Calculated properties

As2 Ca1 Co1 Ru1 in I-4m2; PBEsol; computed band gap: 0.00 eV
ScAlN2 in R3m, +3% biaxial strain in the (0001) plane; r2SCAN; wavenumber of the lowest-lying optical phonon at the Brillouin zone centre (negative if imaginary): 189.4 cm-1; average lattice thermal conductivity at 300 K: 50.75 W/(m·K); phonon thermal conductivity perpendicular to the c-axis at 300 K: 55.71 W/(m·K); lattice thermal conductivity in the c direction at 300 K: 40.83 W/(m·K); mean κ_lat of the monoisotopic crystal at T = 300 K: 50.79 W/(m·K)
N4 Nb1 Ti1 Zr2 in Pmm2, same cell size and shape as HfZr2TiN4; r²SCAN+SOC; computed band gap: 0.00 eV
Al1 Rh2 Zn1 in Fm-3m; HISS; cell volume per atom: 13.0 Å3/atom
As4 Ca1 La1 Mg4 in C2/m; PBEsol; ΔE_f: -0.93 eV/atom
cubic Ba2CaWO6; HSE06 (remark: without LO-TO splitting); highest-frequency Γ mode without LO–TO splitting: 858 cm-1; vs measured: highest zone-centre phonon = 838 cm⁻¹ (powder, Raman)
Sr2Zn3CdO6 in C2, on the lattice of Ba2Zn3CdO6; HISS+SOC; computed band gap: 3.14 eV
As1 P1 Sc2 Se6 Te2 in P1; PET-OMat-S (machine-learned potential); cell volume per atom: 29.8 Å3/atom
Ba2 H4 Pt1 in I4/mmm; PET-OMAD-S (machine-learned potential); elastic constant C44: 9.57 GPa; Hill-averaged Poisson ratio: 0.330; aggregate compressional wave velocity V_P: 2.856 km s⁻¹; transverse wave speed c_T in a polycrystalline solid: 1.438 km s⁻¹; Debye temperature from elastic constants: 187.9 K
Hf1 O8 Zn6 in Fm-3m; SevenNet-l3i5 (machine-learned potential); ΔE_f: -1.65 eV/atom
Cd1 F2 H2 Mg1 O2 in Pm; SevenNet-0 (machine-learned potential); ΔE_f: -1.97 eV/atom
Ba1 Se3 Si1 in C2/m; HSEsol (remark: doubtful); m_h* (harmonic average over directions): 0.838 m0
AgCuMgSnTe4 in I-4, +2% uniaxial strain along [001]; r2SCAN; wavenumber of the lowest-lying optical phonon at the Brillouin zone centre (negative if imaginary): 38.63 cm-1
ZrPt5Sb in P4/mmm; PET-MAD-S 1.6 (machine-learned potential); incompressibility: 145 GPa
Cd2Hg3Te5 in R3m, -3% biaxial strain in the (0001) plane; r2SCAN; out-of-plane strain ε_⊥ for the (0001) orientation: 2.487 %
Ba2 Ge1 Mg4 Si3 Sr2 in I4mm; PBEsol; cell volume per atom: 26.4 Å3/atom